Calculated properties

Sc3Ga2Al3P8 [Cmm2] by DFT (LDA) => calculated lowest direct bandgap 0.732 eV
WRu2Zn [Fm-3m] by DFT-PBEsol => atomic volume 13.9 Å³ per atom
BaPtCdGa2 [I-4m2], -2.25% [110] uniaxial strain, lateral dimensions fixed by SCAN => calculated bandgap energy 0.00 eV
IrSi [P21/c], -2.4% biaxial strain in the (001) plane by BEEF-vdW => atomic volume 13.8 Å³ per atom [expt.: unstrained IrSi (Pnma): volume = 13.99 Å³/atom (diffraction)]